First-principles data

GGA-PBE gives a slab model of the (10-10) surface of Zr (thickness of about 11 Å, with substitution of the outermost Zr by Ti) a N(E) within ~0.2 eV of EF of 1.492 states/eV per atom, a spin polarization near EF of 12.02 % and a maximum atom-resolved spin moment of 1.174 μ_B.
GGA-PBEsol gives TaP(11-20) surface in P-6m2 (11.5 Å thick film) a surface energy σ of 2.86 J m-2.
GGA-PBEsol gives Cd substituting for Ga in GaAl5As6 in P3m1 (1 in 4) (remark: doubtful: the moment doesn't fit the electron count, so bands are partly filled on this k-mesh) a calculated largest energy gap near the Fermi level of 0.881 eV and a calculated E_gap (HOMO-LUMO) of 0.000 eV.
vdW-DF-C09 predicts that a sheet of 2H-TaS2 in P63/mmc (2 layers) has an E_vac − EF of 6.13 eV. As measured, TaS2 (P63/mmc) has a work function of 5.6 eV.
DFT-LDA predicts that SrAu5 in P6/mmm (remark: doubtful: the k-mesh, or the interpolation on it, may be too coarse) has a mean atomic volume of 20.4 Å3/atom. In the lab, SrAu5 (P6/mmm) shows a volume of 21.10 Å³/atom (diffraction).
PBE+D3(BJ) predicts that GeSiC in Imm2 has a N(E) within ~0.2 eV of EF of 0.045 states/eV per atom.
DFT-LDA gives the (100) surface of ScIn2N3 in Cmc21 (16.0 Å film) an IP of 5.76 eV.
r²SCAN+SOC gives HfW5N6 in P-31m a N(E) within ~0.4 eV of EF of 0.406 states/eV per atom.
r²SCAN gives Co2NiRuSi8 in Pmm2 a mean atomic volume of 13.2 Å3/atom.
HSE03 predicts that an isolated sheet of HfZrS6 has an electron affinity of 4.66 eV.
PET-OMat-S (machine-learned potential) gives Ta2NbMoC3 in Pm a mean atomic volume of 12.2 Å3/atom.
GGA-PBEsol predicts that Pb2STe(11-20) surface in R-3m (8.9 Å thick film) has an IP of 4.70 eV.
PW91 gives Zr5Ge3 in P63/mcm a N(E) within ~0.4 eV of EF of 0.507 states/eV per atom.
GGA-PBE predicts that the (0001) surface of α-Al2O3 in R-3c (8.7 Å film) has a surface energy σ of 1.55 J m-2. When Al2O3 (R-3c) is measured, the mean surface energy is 1 J/m² (from equilibrium with liquid nickel, sessile drop).
GGA-PBE predicts that a neutral Sn vacancy in SnGe5Si2 in P3m1 (simulation box of 32 atoms) has an average outward movement of the atoms coordinating the defect site of -0.520 Å and a largest displacement of a host atom of 0.594 Å.
GGA-PBEsol gives a Si atom occupying a Ga lattice site in GaAl in R-3m (sublattice concentration 1/16) (remark: doubtful) a N(E) within ~0.4 eV of EF of 0.388 states/eV per atom.
GGA-PBE gives WMo(010) surface in Cmmm (9.0 Å thick film) (remark: doubtful) a N(E) within ~0.2 eV of EF of 0.884 states/eV per atom.
GGA-PBE predicts that a neutral S vacancy (site 1 of 2) in Ti4TeS3 in P-6m2 (simulation box of 32 atoms) has a N(E) within ~0.4 eV of EF of 0.786 states/eV per atom.
r²SCAN gives a neutral Sn antisite on the Ga site in Ag9Ga2Sn in P-3 (simulation box of 36 atoms) an average outward movement of the atoms coordinating the defect site of 0.053 Å and a largest displacement of a host atom of 0.064 Å.
MACE-MPA-0+D3(BJ) (machine-learned potential) gives Sn3S4Se2 in P-3m1 a K0 of 36 GPa.
GGA-PBE gives a Cu atom occupying a Zn lattice site in MgZnO2 in P3m1 (sublattice concentration 1/9) a lattice constant a of 3.303 Å, a c lattice constant of 5.191 Å, a mean dopant–neighbour distance over the 4 closest atoms of 2.015 Å and a relative variation of the volume per atom of -0.134 %.
GGA-PBE gives ZrGe(100) surface in Pnma (10.6 Å thick film) a calculated band gap of 0.00 eV. As measured, bulk ZrGe (Pnma) has a band gap of 0 eV (metallic, no gap).
r²SCAN predicts that Sn2Si3CGe4 in Imm2 has an E_f of 0.29 eV/atom.
r²SCAN predicts that Ga3PSb2(100) surface in Imm2 (4.2 Å thick film) has a mean distance to the closest neighbouring atom of 2.406 Å, a height difference between the highest and lowest nuclei in the film of 2.903 Å and a minimum interatomic distance of 2.291 Å.
GGA-PBE gives a neutral C vacancy (site 1 of 3) in W2Mo3C5 in P-6m2 (simulation box of 40 atoms) a N(E) within ~0.4 eV of EF of 0.261 states/eV per atom.
HSE predicts that GeMg2Se3(11-20) surface in P-3m1 (3.9 Å thick film) has an IP of 6.30 eV.
PET-MAD-S 1.6 (machine-learned potential) predicts that the (010) surface of TiGeSi in Fdd2 (4.3 Å film) has a surface energy σ of 1.68 J m-2.
EAM (force field) predicts that bcc Fe has a K0 of 166 GPa. When it is measured, the bulk modulus is 170 GPa (293 K).
GGA-PBE gives AlIn5As6(010) surface in Cm (6.4 Å thick film) an IP of 4.99 eV.
PET-OMAD-S (machine-learned potential) predicts that Sc3InGaN5 in Cm has an E_f of -1.22 eV/atom.
GGA-PBE gives Pd3CuSn4 in P-3m1 an E_f of -0.38 eV/atom.
HSE predicts that B1 ZnO(110) surface (12.1 Å thick film) has an electron affinity of 4.55 eV. In the lab, ZnO (P63mc) shows an electron affinity of 4.2 eV.